DFT results

Compound & Symmetry & Case & Functional & Remark & Result & observed \\
\hline
Lu2Ni6Zn11 & R-3m & without spin polarization & DFT-r2SCAN & - & ρ_calc 8.93 g/cc; atomization energy per atom 3.08 eV per atom; density of states at the Fermi level 0.546 per eV per atom & - \\
TiCoH3 & Cmcm & - & DFT-PBEsol & - & cell volume per atom 6.6 Å^3/atom & - \\
Li3Zr3N5 & R3m & - & DFT-r2SCAN & - & cell volume per atom 11.4 Å^3/atom & - \\
HgBe3CrCl8 & C2 & - & r2SCAN+U & - & cell volume per atom 23.4 Å^3/atom & - \\
YNi4Si2 & P42/mnm & without spin polarization & DFT-r2SCAN & - & ρ_calc 6.81 g/cc; atomization energy per atom 5.23 eV per atom; density of states at the Fermi level 0.77 per eV per atom & - \\
La2FeAlO6 & R-3 & - & r2SCAN+U & - & net magnetic moment μ 0.00 Bohr magnetons per atom & - \\
LaCuAl3 & I4mm & - & DFT-PBE & - & calculated band gap 0.00 eV & - \\
CsAu2As & Imma & - & HSE06 with spin-orbit coupling & - & calculated band gap 1.88 eV & - \\
Rb2KTlTe4 & Pm & - & r2SCAN+rVV10 & - & cell volume per atom 36.8 Å^3/atom & - \\
Sr2GaOsO6 & P4/mmm & - & DFT-r2SCAN & - & ρ_calc 7.32 g/cc; decomposition energy ΔEd (compound minus competing phases) 22 meV atom⁻¹; atomization energy per atom 5.43 eV per atom & - \\
LiPd2 & Fd-3m & - & DFT-PBEsol & - & cell volume per atom 16.2 Å^3/atom & - \\
BaAuAs & P63/mmc & - & DFT-PBE & - & cell volume per atom 28.1 Å^3/atom & - \\
Tl2ZrS3 & P21/m & - & rev-vdW-DF2 & - & formation energy per atom -1.07 eV per atom & - \\
CsBiW2O8 & P-3 & - & DFT-HSE06 & - & calculated band gap 5.16 eV & - \\
Mn5Sb2F30 & P-1 & - & r2SCAN+U & - & net magnetic moment μ 0.00 Bohr magnetons per atom & - \\
MnCoP & F-43m & - & DFT-r2SCAN & - & largest local moment 3.22 μ_B; saturation magnetic polarisation Js 0.91 T; magnitude of the spin polarization at the Fermi level 100 %; ferromagnetic stabilization energy relative to the lowest competing magnetic order 126 meV per magnetic atom & MnCoP (Pnma): saturation moment per atom 1 μB (approximate) \\
CrTiSiO5 & C2 & - & r2SCAN+U & - & cell volume per atom 11.3 Å^3/atom & - \\
NbMoO2F4 & Imm2 & - & r2SCAN+U & - & net magnetic moment μ 0.00 Bohr magnetons per atom & - \\
Cs3Cu3Se4 & Immm & - & DFT-r2SCAN & - & net magnetic moment μ 0.04 Bohr magnetons per atom & - \\
TiNF & P4/nmm & - & r2SCAN+rVV10 & - & cell volume per atom 11.4 Å^3/atom & - \\
HfFe4Al8 & I4/mmm & - & DFT-r2SCAN & - & formation energy per atom -0.35 eV per atom & - \\
Y2NI2F & Pccm & - & r2SCAN+D4 & - & ρ_calc 5.19 g/cc; decomposition energy ΔEd (compound minus competing phases) -38 meV atom⁻¹ & - \\
KAuS & Cmcm & - & rev-vdW-DF2 & - & cell volume per atom 27.1 Å^3/atom & volume 26.89 Å³/atom (diffraction) \\
NdRu3B2 & P6/mmm & - & DFT-r2SCAN & - & formation energy per atom -0.45 eV per atom & - \\
MnRh6B3 & P63mc & - & DFT-r2SCAN & - & ρ_calc 10.00 g/cc; decomposition energy ΔEd (compound minus competing phases) 33 meV atom⁻¹; atomization energy per atom 5.80 eV per atom; density of states at the Fermi level 0.74 per eV per atom & - \\
YIrB & P63/mmc & - & DFT-r2SCAN & - & formation energy per atom -0.80 eV per atom & - \\
LuCuS2 & P63mc & - & HSEsol & - & calculated lowest direct bandgap 3.13 eV; ρ_calc 6.54 g/cc; decomposition energy ΔEd (compound minus competing phases) -15 meV atom⁻¹ & - \\
Tl4Pb3P4S15 & P1 & - & a learned potential, which relaxed it where DFT didn't & - & equilibrium volume predicted by a machine-learned interatomic potential 25.23 Å^3/atom; formation energy of the structure optimised solely with a machine-learnt potential -0.415 eV per atom; ML-potential energy above competing phases at the potential's own optimised structure 42 meV atom⁻¹ & - \\
NiMn2Cl6 & P2/m & - & r2SCAN+U+rVV10 & the magnetic order is undecided & largest local moment 4.47 μ_B; saturation magnetic polarisation Js 0.49 T; ferromagnetic stabilization energy relative to the lowest competing magnetic order -25 meV per magnetic atom & - \\
MnB & I41/amd & - & DFT-r2SCAN & - & calculated band gap 0.00 eV & MnB (Pnma): band gap 0 eV (a metal, no gap) \\
TaMoO4 & P2/c & - & r2SCANh & - & calculated band gap 2.30 eV & - \\
Li2O & Fm-3m & - & DFT-PBE & - & calculated lowest direct bandgap 5.23 eV & - \\